Simulation summary

At the DFT (r2SCAN) level, orthorhombic VAgLi2O4 (Pmn2_1) shows a largest spin moment on one atom of 0.000 μB. At the DFT (r2SCAN) level, stannite copper iron tin sulfide shows a largest spin moment on one atom of 3.245 μB. According to DFT-PBE, rhombohedral FeCrO3 (R-3) has a largest spin moment on one atom of 3.760 μB. At the hybrid DFT (HSE06) level, pyrophanite (MnTiO3) (remark: not the ground state) shows a largest spin moment on one atom of 4.533 μB. In the lab, MnTiO3 (R-3) shows an ordered moment of 4.55 μB (powder, for Mn, 4.2 K, neutron diffraction). At the PW91 level, orthorhombic CoLaSrO4 (Cmcm) (remark: doubtful) shows a largest spin moment on one atom of 1.481 μB. At the HSEsol level, an atomically thin sheet of CrPCl shows a largest spin moment on one atom of 2.856 μB. According to PBE+U, rhombohedral Al7Ag3Gd (R-3c) has a largest spin moment on one atom of 6.930 μB. According to PBE+U, rhombohedral BiFeO3 (R3c) (+1.5% biaxial strain in the (0001) plane) has a largest spin moment on one atom of 4.061 μB. Experiment gives BiFeO3 (R3c) an ordered moment of 3.9 μB (for Fe, give or take 0.2, including the spin that spreads onto neighbouring oxygen, at 5 K, by inelastic neutron scattering, on a single crystal).